Computed values

When BaFe$_2$Si (space group P6$_3$/mmc, no. 194) is calculated with DFT (PBEsol) (remark: doubtful), the volume per atom is 19.8 Å3/atom. We ran v2-sregTM on CrLi2RbO4 (space group I-42m) (antiferromagnetic order between adjacent (101) planes) and found that its largest single-site spin moment (m$_{max}$) is 0.886 Bohr magnetons. When AsCl<sub>2</sub>SbTe<sub>2</sub> (space group Cm, #8) is calculated with r2SCAN+D3(BJ), the ΔH$_f$ is -0.47 eV atom⁻¹. We ran HSE06 hybrid DFT on In$_2$AlP$_2$As (space group P3m1, no. 156) ((0001) biaxial strain, ε = +1.6%) and found that its m$_e$* is 0.10 m₀. When AuSe2Br6 (space group P-1) (at 3 GPa) is calculated with r2SCAN+D3(BJ), the electronic density of states near the Fermi level (within about 0.2 eV) is 0.301 states/eV per atom. When Mg$_2$Hf$_2$Sc (space group I4/mmm, no. 139) is calculated with DFT-LDA, the electronic density of states near the Fermi level (within about 0.2 eV) is 0.820 states/eV per atom. When C2H3N (space group P21/c) (at 1.5 GPa) is calculated with PET-OMAD-S+D3(BJ) (machine-learned potential) (remark: without LO-TO splitting), the ω$_{max}$(Γ) is 3023 cm^-1. Experimentally, C2H3N (P21/c) at ambient pressure has a highest zone-centre phonon of 3000 cm⁻¹ (81 K, infrared transmission). When Nb$_2$TaC$_2$ (space group C2/c, no. 15) is calculated with WC (remark: doubtful: it includes the strain energy of another functional's geometry), the ΔH$_f$ is -0.67 eV atom⁻¹. We ran Tersoff (force field) on zinc monoxide (space group R3m, no. 160) and found that its volume per atom is 11.8 Å3/atom. As measured, ZnO (P63mc) has a volume of 11.90 Å³/atom (293 K, diffraction). We ran SCAN on Mg2AgO6Cl (space group R3) (remark: doubtful: it includes the strain energy of another functional's geometry) and found that its ΔH$_f$ is -0.89 eV atom⁻¹. When Co$_5$Pd$_2$Ni$_5$ (space group C2/m, no. 12) ((010) biaxial strain, ε = -3%) is calculated with PET-OMat-S (machine-learned potential), the volume per atom is 11.3 Å3/atom. We ran r2SCAN+SOC on Hf$_2$MoMn$_3$ (space group R$\bar{3}$m, no. 166) (remark: doubtful) and found that its magnetic moment is 0.66 μB/atom. When Cu2PbSeTe2 (space group Cmc21) is calculated with DFT (PBEsol), the electronic density of states near the Fermi level (within about 0.4 eV) is 0.633 states/eV per atom. When WSSe (space group P3m1, no. 156) is calculated with GFN1-xTB (tight binding) (remark: doubtful: it relaxed to a cell whose proportions differ from the given one's by over 8%), the direction-averaged hole mass m$_h$ (harmonic mean) is 0.803 m₀. When Sn$_2$GeSiP$_4$ (space group I$\bar{4}$, no. 82) is calculated with DFT (PBEsol), the volume per atom is 21.1 Å3/atom. When sodium hexafluorotantalate (space group P4$_2$/mcm, no. 132) (under +6.75% shear between [001] and [110]) is calculated with DFT (PBEsol), the calculated direct band gap is 6.264 eV.